Calculated properties

In experiments on BiInO3 (Pna21), the volume is 13.99 Å³/atom (diffraction). When BiInO3 (R-3) is calculated with vdW-DF3-opt2, the volume is 14.6 Å³/atom.

When RaHo2Th(OH)12 (P-6) is calculated with r2SCAN meta-GGA, the volume is 9.7 Å³/atom.

We ran r2SCAN meta-GGA on Rh₄PtCu₄Zn₇Ge₂ (P4/mmm) and found that its volume is 13.2 Å³/atom.

When RbW₃O₇F₅ (C2/m) is calculated with r2SCAN+rVV10, the volume is 14.6 Å³/atom.